First-principles data

Crystal; Symmetry; Case; Functional; Remark; Result; experiment
orthorhombic SRO; #74; +3% biaxial strain in the (001) plane; CHGNet 0.3.0 (machine-learned potential); -; volume 12.9 Å³/atom; unstrained SrRuO3 (Pnma): volume = 12.08 Å³/atom (diffraction)
fcc iron; -; -; SevenNet-l3i5 (machine-learned potential); not the ground state; volume 10.7 Å³/atom; volume = 11.89 Å³/atom (diffraction)
orthorhombic NbW2Mo3; #35; +1.5% biaxial strain in the (010) plane; r²SCAN; -; volume 16.4 Å³/atom; -
trigonal Ge2SSe3; #156; -; PBE+D3(BJ); -; elastic constant C44 10.55 GPa; -
tetragonal TaSF2; #123; -; r²SCAN; -; "density of states within about 0.2 eV of the Fermi level 0.454 states/eV per atom; mean Fermi velocity 5.123 10⁵ m/s"; -
Ti3Ru5RhAl3; P4mm; -; PET-OMat-S (machine-learned potential); -; lowest optical phonon at the zone centre (negative if imaginary) 59.59 cm⁻¹; -
monoclinic Mg2CdZnSe4; #6; -; GGA-PBEsol; -; calculated band gap 1.33 eV; -
Mg2CdZn2Se5; R3m; -; rSCAN; doubtful: it includes the strain energy of another functional's geometry; formation energy -1.05 eV/atom; -